| compound | symmetry | system | functional | remark | result | lab value |
|---|---|---|---|---|---|---|
| In2GaAlSb4 | P-4m2 | - | r²SCAN | without LO-TO splitting | ω_max(Γ) 316 cm-1 | - |
| tetragonal PbSiGe2 | P-4m2, no. 115 | P222 ordered phase | GGA-PBEsol | - | calculated band gap 0.00 eV | - |
| orthorhombic NiFeB2 | Pmc21, no. 26 | -2.25% uniaxial strain parallel to [100] | r²SCAN | doubtful | electronic density of states near the Fermi level (within about 0.2 eV) 0.312 states/eV per atom | - |
| cubic MoO3 | - | - | DFT-LDA | - | volume per atom 13.3 Å³/atom | MoO3 (Pnma): volume 12.68 Å³/atom (293 K, diffraction) |
| monoclinic InSbSe3 | C2/m, no. 12 | - | r2SCAN+D3(BJ) | - | volume per atom 26.1 Å³/atom | - |
| monoclinic Ni3IrSiGe3 | Pm, no. 6 | - | GGA-PBEsol | - | volume per atom 13.4 Å³/atom | - |
| rhombohedral SnMg2SiO6 | R3, no. 146 | - | GGA-PBEsol | without LO-TO splitting | ω_max(Γ) 691 cm-1 | - |
| monoclinic Sn2Lu2O7 | C2/m, no. 12 | - | HSE06@PBE | - | calculated band gap 4.40 eV | - |
| FeSi-type RuSi | P213, no. 198 | - | GGA-PBEsol | without LO-TO splitting | ω_max(Γ) 447 cm-1 | - |
| tetragonal Ga2CaSe4 | I-4, no. 82 | - | r²SCAN | - | calculated band gap 2.79 eV | - |
| tetragonal ScYN2 | P4/mmm, no. 123 | - | rSCAN | - | c13 97.68 GPa; c33 377.4 GPa; c44 151.1 GPa; Hill-averaged Poisson ratio 0.194; longitudinal sound velocity v_l (polycrystalline) 8.639 km s⁻¹; transverse elastic wave velocity in the polycrystal 5.326 km s⁻¹ | - |
| monoclinic AlGaIn4P6 | Cm, no. 8 | - | PET-MAD-S 1.6 (machine-learned potential) | - | Debye temperature from elastic constants 334.2 K | - |
| tetragonal GeSnO2 | P4mm, no. 99 | - | r²SCAN | - | c33 33.45 GPa; c44 22.84 GPa | - |
| Heusler FeCo2Si | - | - | PET-OMat-S (machine-learned potential) | - | formation enthalpy -0.37 eV/atom | formation enthalpy -154 kJ/mol (powder, 298 K, high-temperature direct synthesis calorimetry) |
| rhombohedral Zr3HfC3N | R3m, no. 160 | - | PET-OMat-S (machine-learned potential) | - | G_H 162.1 GPa; E_VRH 391.9 GPa; c11 439.2 GPa; c12 115.1 GPa; c13 120.6 GPa; c33 426.3 GPa | - |
| hexagonal NaK5Se3 | P-62m, no. 189 | - | revPBE+D3(BJ) | - | formation enthalpy -0.97 eV/atom | - |